compound & space group & system & theory & remark & calculated smallest valence-to-conduction band gap at the same k-point [eV] & observed \\
\hline
CsThS$_2$F & #11 & (010) surface plane, t$_{film}$ = 8.4 Å & HSE06 & - & 3.465 & - \\
lead polonide (PbPo) & #225 & (001) surface plane, t$_{film}$ = 13.1 Å & HSE12s & - & 1.092 & - \\
ZnAl$_4$As$_4$Se & #160 & (11-20) surface plane, t$_{film}$ = 4.0 Å & PBEsol & - & 1.993 & - \\
Cs$_2$TlVSe$_4$ & #121 & (100) surface plane, t$_{film}$ = 4.2 Å & HSE06 & - & 2.561 & - \\
Tl2ZrBr6 & C2/m & (110) surface, 11.9 Å film & r2SCAN & doubtful: the cells may differ in a second way, such as a distortion that only some of them made, so their differences needn't come from the stated change & 3.091 & - \\
Al5P2As2Sb & R3m & (11-20) surface, 8.0 Å film & HSE12 & - & 2.061 & - \\
Fr$_2$RbSb & #194 & (0001) surface plane, t$_{film}$ = 6.0 Å & PBEsol & - & 0.519 & - \\
BaMgBiF & #129 & (100) surface plane, t$_{film}$ = 9.3 Å & HSE06 & - & 1.249 & bulk BaMgBiF (LaOAgS-type (1111) tetragonal, P4/nmm): band gap = 0.9 eV (powder, diffuse reflectance) \\